Calculated properties

| Formula | Symmetry | Case | Functional | Remark | Result | observed |
|---|---|---|---|---|---|---|
| Nb2Ti2BiSb | I4mm | - | r2SCAN | - | bulk modulus 99 GPa | - |
| CrLi3O3H3 | R3 | in the Li3MoO3H3 lattice | LDA+U | - | calculated smallest direct gap 1.751 eV | - |
| Ni8AuCoV2 | P-4m2 | - | MACE-MPA-0 (machine-learned potential) | - | elastic constant C44 106.6 GPa; Poisson's ratio (Hill average) 0.304; longitudinal speed of sound in a polycrystal 5.963 km/s; transverse speed of sound in a polycrystal 3.165 km/s; elastic Debye temperature 459.7 K | - |
| Cu2CdSnTe4 | I-42m | -1.2% biaxial strain in the (110) plane | r2SCAN | - | strain normal to the (110) plane 0.959 % | - |
| PtCo3Al4 | P4/mmm | - | r2SCAN | - | formation energy -0.66 eV/atom | - |
| Pb3Ru4Mn | I4/mmm | under biaxial strain of +1.6% in the (001) plane, other dimensions fixed | HSE06 | - | net magnetic moment 0.00 μB/atom | - |
| Mn6Mo2VSi3 | C2/m | - | r2SCAN | - | volume 11.6 Å³/atom | - |
| Ag2Ir2Ca3SrN2 | Cmmm | - | PET-MAD-S 1.6 (machine-learned potential) | - | energy relative to the Fmmm order -6.533 meV/atom | - |
| NiO | R3m | - | rigid-ion Morse (force field) | doubtful: it relaxed to a cell whose proportions differ from the given one's by over 8% | volume 11.9 Å³/atom | NiO (Fm-3m): volume = 9.11 Å³/atom (diffraction) |
| CrTa4NbGe6 | P2/m | - | MS1 | doubtful: it includes the strain energy of another functional's geometry | formation energy 0.10 eV/atom | - |
| Ca3HfSnO7 | I4mm | - | WC | doubtful: it includes the strain energy of another functional's geometry | formation energy -2.86 eV/atom | - |
| Cu5Ag4Ru | P3m1 | - | LDA | doubtful: it includes the strain energy of another functional's geometry | formation energy 0.20 eV/atom | - |